We ran bond-order (force field) on Cd2SeTe in R3m (+2.4% biaxial strain in the (0001) plane, other dimensions held) (remark: without LO-TO splitting) and found that its ω_max(Γ) is 203 1/cm.
When rhombohedral Sn2CGe in R3m is calculated with PET-MAD-S 1.6 (machine-learned potential) (remark: without LO-TO splitting), the ω_max(Γ) is 556 1/cm.
We ran LDA on a sheet of ordered GeS0.5Se0.5 (remark: without LO-TO splitting) and found that its ω_max(Γ) is 308 1/cm.
When wurtzite magnesium telluride in P63mc (under biaxial strain of +1.5% in the (0001) plane, other dimensions fixed) is calculated with optB88-vdW (remark: without LO-TO splitting), the ω_max(Γ) is 252 1/cm.
We ran CHGNet 0.3.0 (machine-learned potential) on tetragonal Bi2BAlO6 in P4/mmm (remark: without LO-TO splitting) and found that its ω_max(Γ) is 1017 1/cm.
We ran MACE-MPA-0 (machine-learned potential) on rhombohedral Sn2Pb7Si in R3m (remark: without LO-TO splitting) and found that its ω_max(Γ) is 246 1/cm.
When galena (PbS) in Fm-3m is calculated with PBE (remark: without LO-TO splitting), the ω_max(Γ) is 49 1/cm. When it is measured, the highest zone-centre phonon is 65.04 cm⁻¹ (300 K, zone-centre TO phonon).
We ran PBE on orthorhombic ordered Ge0.5Si0.5O2 in Cmmm (under biaxial strain of +1.6% in the (001) plane, other dimensions fixed) (remark: without LO-TO splitting) and found that its ω_max(Γ) is 809 1/cm.
When CsBa2AsCl2 in P-6m2 (+2.25% uniaxial strain along [11-20]) is calculated with MACE-MPA-0 (machine-learned potential) (remark: without LO-TO splitting), the ω_max(Γ) is 152 1/cm.
When cuprite cuprous oxide (biaxially strained by +0.8% in the (001) plane) is calculated with PBEsol (remark: without LO-TO splitting), the ω_max(Γ) is 661 1/cm. Measurements on unstrained Cu2O (cuprite, Pn-3m) find a highest zone-centre phonon of 605 cm⁻¹ (single crystal, infrared reflectance with Kramers-Kronig transformation).
We ran r²SCAN on tetragonal LaBi2O4Cl in P4/mmm (shear strain of +2.25% between the [110] and [001] directions) (remark: without LO-TO splitting) and found that its ω_max(Γ) is 517 1/cm.
We ran WC on tetragonal LiPSe2 in P4/mmm (remark: without LO-TO splitting) and found that its ω_max(Γ) is 378 1/cm.